First-principles data

Within LDA, AgHg2GaSe2S2 (Fmm2) is found to have a volume per atom of 24 Å³ per atom.
Within PBEsol, HgMg3Te4 (P-43m) (at a pressure of 6 GPa) is found to have a volume per atom of 30 Å³ per atom.
Within HSE06, MoRhRuW (Pmmm) is found to have a volume per atom of 14 Å³ per atom.
TeZn (P6_422) (+1.2% (11-20) biaxial strain) was studied in BEEF-vdW, where its volume per atom equals 28 Å³ per atom. When unstrained TeZn (F-43m) is measured, the volume is 28.08 Å³/atom (diffraction).
Within rVV10, CNb2P2 (C2/m) is found to have a volume per atom of 14 Å³ per atom.
Within LDA, LiPd4Sc3 (Im-3m) is found to have a volume per atom of 16 Å³ per atom.
Within PET-OMAD-S (machine-learned potential), CSc2 (R-3m) is found to have a volume per atom of 17 Å³ per atom.
Cd3S2Se4Zn3 (P3m1) (under uniaxial strain of -0.8% in the [1-100] direction) was studied in r2SCAN+D3(BJ)-ATM, where its volume per atom equals 24 Å³ per atom.